Computed values

compound	space group	case	expt.	theory	remark	result
L10 PdCo	-	biaxially strained by -1% in the (001) plane	unstrained Co0.5Pd0.5 (alloy, Fm-3m): ordered moment 1.97 μB (for Co, magnetic diffuse neutron scattering)	vdW-DF	-	mean density of states in a window of roughly ±0.2 eV centred on E_F 1.165 states/eV per atom; average Fermi velocity 3.437 10⁵ m/s; spin polarization P close to the Fermi level -75.65 %; maximum site-projected spin moment 1.835 μ_B
GaCuOTe	R3m	at 2 GPa	-	LDA	-	mean density of states in a window of roughly ±0.2 eV centred on E_F 0.397 states/eV per atom
beta′-RuNb	-	-	-	r2SCAN	-	mean density of states in a window of roughly ±0.2 eV centred on E_F 1.111 states/eV per atom; average Fermi velocity 4.809 10⁵ m/s; E − E(CsCl-type) -26.52 meV/atom
MoSi2-type PdTi2	-	-	-	PBEsol	-	mean density of states in a window of roughly ±0.2 eV centred on E_F 0.656 states/eV per atom; average Fermi velocity 4.076 10⁵ m/s
LaAu3SiAl	P2/m	-1.5% uniaxial strain parallel to [100]	-	PBE	-	mean density of states in a window of roughly ±0.2 eV centred on E_F 0.384 states/eV per atom; ΔE vs. the undeformed cell 1.560 meV/atom; applied uniaxial stress (σ > 0 for tension) -1.672 GPa
GaS	P6_3/mmc	optimized from the NiAs prototype	-	LDA	-	mean density of states in a window of roughly ±0.2 eV centred on E_F 0.298 states/eV per atom; average Fermi velocity 7.397 10⁵ m/s
PdPt3GeSi3	Pm	biaxially strained by +1.5% in the (010) plane	-	r2SCAN	-	mean density of states in a window of roughly ±0.2 eV centred on E_F 0.252 states/eV per atom
Cu3Au7	C2	biaxially strained by -3% in the (100) plane	-	WC	doubtful: the k-mesh, or the interpolation on it, may be too coarse	mean density of states in a window of roughly ±0.2 eV centred on E_F 0.290 states/eV per atom
GePb3C4	R3m	-	-	PBEsol	-	mean density of states in a window of roughly ±0.2 eV centred on E_F 0.165 states/eV per atom
NiPt3Ge2Si2	Pm	-	-	PBEsol	-	mean density of states in a window of roughly ±0.2 eV centred on E_F 0.273 states/eV per atom
Li2ZrMoO4	P-6m2	-3% biaxial strain in the (0001) plane	-	PBE	-	mean density of states in a window of roughly ±0.2 eV centred on E_F 0.548 states/eV per atom
Ga3N2As	I-4m2	biaxially strained by -4.5% in the (100) plane	-	SCAN	-	mean density of states in a window of roughly ±0.2 eV centred on E_F 0.099 states/eV per atom
PdAu7	Fm-3m	-	-	PBE	-	mean density of states in a window of roughly ±0.2 eV centred on E_F 0.299 states/eV per atom
Zn2NiLa	Cmmm	-	-	PBEsol	-	mean density of states in a window of roughly ±0.2 eV centred on E_F 0.657 states/eV per atom
TaNbCN	Cm	at 3 GPa	-	PBE	-	mean density of states in a window of roughly ±0.2 eV centred on E_F 0.518 states/eV per atom; average Fermi velocity 3.384 10⁵ m/s
In2PdLi	Fm-3m	-	-	PBEsol	-	mean density of states in a window of roughly ±0.2 eV centred on E_F 0.258 states/eV per atom; average Fermi velocity 10.58 10⁵ m/s; G_H 31.94 GPa; VRH-averaged elastic modulus E 84.84 GPa; elastic constant C11 99.08 GPa; elastic constant C12 73.93 GPa
Heusler MnNi2Sn	Fm-3m	+2% uniaxial strain along [110]	-	PBEsol	-	mean density of states in a window of roughly ±0.2 eV centred on E_F 0.658 states/eV per atom; average Fermi velocity 4.300 10⁵ m/s; spin polarization P close to the Fermi level -27.87 %; maximum site-projected spin moment 3.469 μ_B; ΔE vs. the undeformed cell 1.347 meV/atom; applied uniaxial stress (σ > 0 for tension) 1.979 GPa
PtVTe4	P2/m	-	-	r2SCAN	-	mean density of states in a window of roughly ±0.2 eV centred on E_F 0.447 states/eV per atom; spin polarization P close to the Fermi level 22.89 %; maximum site-projected spin moment 1.887 μ_B
Co2IrTa	P4/mmm	at 10 GPa	-	PBEsol+SOC	-	mean density of states in a window of roughly ±0.2 eV centred on E_F 0.769 states/eV per atom; average Fermi velocity 3.181 10⁵ m/s
MnCaSi	P4/nmm	-	ordered moment 3.27 μB (powder, for Mn, neutron diffraction)	PBE	-	mean density of states in a window of roughly ±0.2 eV centred on E_F 0.737 states/eV per atom; spin polarization P close to the Fermi level -5.17 %; maximum site-projected spin moment 1.993 μ_B
Al3AgLa	I4mm	-	-	PBE	-	mean density of states in a window of roughly ±0.2 eV centred on E_F 0.280 states/eV per atom
Ta2Si3C5	R3m	-	-	SCAN	-	mean density of states in a window of roughly ±0.2 eV centred on E_F 0.167 states/eV per atom
SnNiCuPd	F-43m	at 7.5 GPa	-	vdW-DF	-	mean density of states in a window of roughly ±0.2 eV centred on E_F 0.540 states/eV per atom; average Fermi velocity 6.552 10⁵ m/s
Fe2PrGe2	I4/mmm	[100]–[001] shear strain: +3.38%	-	PBEsol	doubtful	mean density of states in a window of roughly ±0.2 eV centred on E_F 1.417 states/eV per atom; spin polarization P close to the Fermi level 61.16 %; maximum site-projected spin moment 1.881 μ_B; ΔE vs. the undeformed cell 4.152 meV/atom
Rh2Th	P6_3/mmc	at 4.5 GPa	-	PBEsol	-	mean density of states in a window of roughly ±0.2 eV centred on E_F 0.253 states/eV per atom
AlIn2AsSb2	P3m1	-	-	PBE+D3(BJ)	-	mean density of states in a window of roughly ±0.2 eV centred on E_F 0.044 states/eV per atom
Ni3Mn3GeP2	P-6	-	-	PBE	-	mean density of states in a window of roughly ±0.2 eV centred on E_F 0.587 states/eV per atom; spin polarization P close to the Fermi level -63.37 %; maximum site-projected spin moment 2.558 μ_B
Ga4NSb3	Amm2	-	-	SCAN	-	mean density of states in a window of roughly ±0.2 eV centred on E_F 0.286 states/eV per atom
CuGaS2	R-3m	-3% biaxial strain in the (0001) plane	-	revTPSS	-	mean density of states in a window of roughly ±0.2 eV centred on E_F 0.339 states/eV per atom; average Fermi velocity 3.956 10⁵ m/s
NiFe	Pm-3m	same cell size and shape as FePd	unstrained Fe0.5Ni0.5 (alloy, Fm-3m): ordered moment 2.6 μB (for Fe, neutron diffraction and magnetometry)	AM05	-	mean density of states in a window of roughly ±0.2 eV centred on E_F 1.889 states/eV per atom; average Fermi velocity 2.349 10⁵ m/s; spin polarization P close to the Fermi level -81.26 %; maximum site-projected spin moment 2.978 μ_B
fcc Au	-	-	shear modulus 28.5 GPa (polycrystal, hard drawn), Young's modulus 82.7 GPa (wrought), C11 186 GPa (single crystal, 298 K, adiabatic), C12 161 GPa	PBE	-	mean density of states in a window of roughly ±0.2 eV centred on E_F 0.294 states/eV per atom; average Fermi velocity 13.23 10⁵ m/s; G_H 19.24 GPa; VRH-averaged elastic modulus E 55.17 GPa; elastic constant C11 153.5 GPa; elastic constant C12 131.2 GPa
PdPtSi2	P2_1/m	-	-	LDA (VWN)	-	mean density of states in a window of roughly ±0.2 eV centred on E_F 0.267 states/eV per atom